## MoN (molybdenum mononitride) [#38], substitutional Nb impurity at the Mo site, -3% biaxial strain in the (10$\bar{1}$0) plane, 1/16 doping
PET-OMat-S (machine-learned potential) results
substitutional energy: -1.28 eV

## BP (boron phosphide), substitutional Al impurity at the B site in a sheet, 1/16 substitution
GGA-PBE results
calculated HOMO-LUMO energy gap ΔE$_{HL}$: 1.156 eV

## A-lanthanum oxide (0001), 12.4 Å slab
PBE+D4 results
remark: doubtful: it includes the strain energy of another functional's geometry
surface energy: 0.91 J m-2

## Ba$_{2}$Zr$_{2}$N$_{3}$F$_{3}$ [#115], neutral F-site vacancy (4-fold site), vs. pure elements, 30 atoms/cell
GGA-PBE results
formation energy E$_{f}$: 5.88 eV

## TaMoS$_{3}$Te [#156]
GGA-PBEsol results
remark: doubtful
DOS near E$_{F}$ (about ±0.4 eV): 0.382 states/eV per atom

## anatase titanium dioxide (110) [#141], 6.7 Å slab
r²SCAN results
remark: doubtful: it includes the strain energy of another functional's geometry
surface energy: 1.51 J m-2
measured: TiO2 (anatase, I41/amd): mean surface energy 0.74 J/m² (anhydrous surface)

## HfZrSSe$_{3}$ [#156], neutral Hf-site vacancy, supercell size: 24 atoms
LDA results
remark: doubtful
total spin magnetic moment of the cell: 0.015 μ_B
maximum site-projected spin moment: 0.001 μ_B

## hexagonal gadolinium chloride
GGA-PBE results
heat of formation: -2.28 eV/atom
measured: formation enthalpy -1008 kJ/mol, or -2.6118 eV/atom (298 K)

## MgSnO$_{2}$ [#6], substitutional Al impurity at the Mg site (site 2 of 3), 1/6 substitution
PBE+D3(BJ) results
remark: doubtful: the moment doesn't fit the electron count, so bands are partly filled on this k-mesh
total spin magnetic moment of the cell: 0.523 μ_B
maximum site-projected spin moment: 0.037 μ_B

## RhCo (11$\bar{2}$0) [#166], 5.2 Å slab
GGA-PBEsol results
work function φ: 4.63 eV

## Ca3Ag3AsP2 [P-6]
GGA-PBEsol results
highest Gamma-point phonon wavenumber of the calculated cell: 260.0 1/cm
ΔE$_{mix}$ vs. P$\bar{6}$2m CaAgAs and P$\bar{6}$2m CaAgP: 3.667 meV atom⁻¹

## K$_{2}$Au$_{3}$, (100) thin film, ~7 Å thick, outermost Au replaced by Ag
LDA results
work function φ: 3.19 eV

## GaAlS$_{3}$ [#12]
GGA-PBEsol results
cell volume per atom: 18.6 Å³ per atom

## Si (silicon), (001) slab, hydrogen-terminated film, 13.6 Å thick
GGA-PBEsol results
γ (relative to bulk and molecular H$_{2}$): 0.488 J m-2

## Cu4In3Sn [Pmm2]
PET-OMat-S (machine-learned potential) results
heat of formation: 0.02 eV/atom

## SrHg [Pm-3m], In substituting for Hg, 1 in 16
PET-OMAD-S (machine-learned potential) results
substitutional energy: 0.28 eV

## ordered PbS$_{0.8}$Se$_{0.2}$ (100) [#139], 8.3 Å slab
vdW-DF-C09 results
E$_{vac}$ − E$_{CBM}$: 3.47 eV

## monoclinic germanium arsenide [#12], atomically thin sheet, number of layers: 2
r2SCAN+D3(BJ) results
remark: doubtful
conduction-band effective mass: 0.18 m₀

## ordered Zr$_{0.5}$Ti$_{0.5}$Si [#31]
PET-OMAD-S (machine-learned potential) results
remark: without LO-TO splitting
highest-frequency Γ mode without LO–TO splitting: 427 1/cm

## L10 NiFe [P4/mmm], (110) surface, 10.5 Å film
WC results
remark: doubtful: it includes the strain energy of another functional's geometry
surface energy: 2.75 J m-2

## alpha-titanium (11$\bar{2}$0) [#194], 5.8 Å slab
GGA-PBEsol results
mean nearest-neighbor separation: 2.703 angstrom
film thickness (nucleus to nucleus): 4.113 angstrom
smallest interatomic separation: 2.703 angstrom

## α-quartz silica (0001) [#154], 7.3 Å slab
r²SCAN results
mean nearest-neighbor separation: 1.577 angstrom
film thickness (nucleus to nucleus): 6.481 angstrom
smallest interatomic separation: 1.513 angstrom

## AgAl [R-3m], (11-20) surface, 8.9 Å film
GGA-PBE results
work function φ: 4.05 eV

## MoRu$_{3}$ (0001) [#194], 10.7 Å slab
r²SCAN results
DOS near E$_{F}$ (about ±0.2 eV): 0.887 states/eV per atom

## WMo$_{2}$Si$_{6}$ (001) [#21], 13.2 Å slab
GGA-PBEsol results
work function φ: 4.28 eV

## YMn6Sn2Si2Ge2 [P6/mmm]
GGA-PBEsol results
net magnetic moment μ: 0.89 μB per atom

## YScInN$_{3}$ [#156]
MACE-MPA-0+D3(BJ) (machine-learned potential) results
elastic tensor component C$_{44}$: 97.13 GPa

## D022 TaPd$_{3}$
EAM (force field) results
cell volume per atom: 15.7 Å³ per atom
measured: volume 15.01 Å³/atom (diffraction)

## TaMo2CuAl7 [Cm], neutral Mo vacancy (next to 9 Al and 3 Cu), 33-atom cell
GGA-PBEsol results
mean outward displacement of first-shell atoms from the defect site: -0.038 angstrom
largest host-atom relaxation distance: 0.233 angstrom

## HfGeTi$_{2}$O$_{8}$ [#143], substitutional N impurity at the O site (next to 1 Hf and 1 Ti), doped with 12.5% nitrogen
PBEsol+U results
remark: doubtful: the run may have ended in a false, metastable or unconverged electronic or spin state
calculated HOMO-LUMO energy gap ΔE$_{HL}$: 0.000 eV

## Sr4Bi2O [I4/mmm], (100) surface, 7.6 Å film
GGA-PBEsol results
calculated bandgap: 0.00 eV

## rock-salt InN [Fm-3m], (001) surface, 9.4 Å film
LDA results
remark: doubtful: it includes the strain energy of another functional's geometry
surface energy: 1.13 J m-2